C6H9ClCuN2O4 (P-1): theory against experiment

Volume. Calculations give 9.29 Å³/atom with r²SCAN+rVV10. In the lab it is 10.00 Å³/atom (296 K, diffraction).